Calculated properties

Within MACE-MPA-0 (machine-learned potential), a zinc blende gallium bismide(110) slab (film 9.0 angstroms in thickness) is found to have an E$_{surf}$ of 0.29 J m-2. Within SevenNet-l3i5 (machine-learned potential), a neutral interstitial hydrogen atom in FeI$_2$ (iron diiodide) (P$\bar{3}$m1) (supercell size: 27 atoms, chemical potential limit: Fe-rich) (remark: doubtful: it includes the strain energy of another functional's geometry) is found to have a formation enthalpy of 1.39 eV. Within DFT (PBEsol), a CoNiCu$_2$Al$_6$(11$\bar{2}$0) slab (P3m1) (film 8.1 angstroms in thickness) is found to have a vacuum work function of 4.69 eV. Within DFT (PBE), oxygen-site fluorine (site 3 of 8) in LiCuPO$_4$ (P$\bar{1}$) (substitution level 1/16) (remark: doubtful) is found to have a total magnetic moment per cell of 2.999 Bohr magnetons. Within PET-OMAD-S (machine-learned potential), ZrSn$_3$C$_4$ (P$\bar{4}$3m) is found to have an average volume per atom of 16.1 Å³/atom. A neutral Cu vacancy (12-fold site) in AgCu4Al5 (C2/m) (30-atom cell, from the pure elements) was studied in DFT (PBEsol) (remark: doubtful: it includes the strain energy of another functional's geometry), where its formation enthalpy equals 0.90 eV. Within DFT (PBE), the (0001) facet of heazlewoodite (trinickel disulphide) (film 4.8 angstroms in thickness) is found to have a calculated energy gap of 0.00 eV. Measurements on bulk Ni3S2 (R32) find a band gap of 0 eV (a metal, no gap). The (11-20) surface of Ba2PCl (R-3m) (6.9 Å film) was studied in DFT (PBE) (remark: doubtful: it includes the strain energy of another functional's geometry), where its E$_{surf}$ equals 0.70 J m-2. TaSi3C4 (P3m1) was studied in DFT (PBE) (remark: doubtful: it includes the strain energy of another functional's geometry), where its formation energy per atom equals -0.05 eV/atom. Within DFT (PBE), the (11-20) surface of NiAs-type CrTe (P63/mmc) (8.1 Å film) is found to have a vacuum work function of 4.16 eV. ilmenite-type ZnSnO3 (R-3) was studied in DFT (PBE), where its average volume per atom equals 11.9 Å³/atom. Within PBE+D3(BJ), a 2D slab of Al$_2$TeSe (R3m) (1L nanosheet) (remark: doubtful) is found to have a valence band maximum below the vacuum level of 5.17 eV. an ε-titanium(II) hydride(101) slab (I4/mmm) (film 12.7 angstroms in thickness) was studied in DFT-LDA, where its mean density of states in a window of roughly ±0.2 eV centred on E$_F$ equals 0.577 states/eV per atom. Within PBEsol+U, the (0001) surface of Li2MnO2 (P-3m1) (15.7 Å film) is found to have an EA of 0.51 eV. a MnCoS$_2$(10$\bar{1}$0) slab (P$\bar{3}$m1) (film 11.3 angstroms in thickness) was studied in DFT (PBEsol), where its vacuum work function equals 5.13 eV. Tungsten-site niobium in ZrTa$_2$WC$_4$ (Cmmm) (substitution level 1/4) was studied in DFT (PBE), where its substitution energy equals -1.35 eV.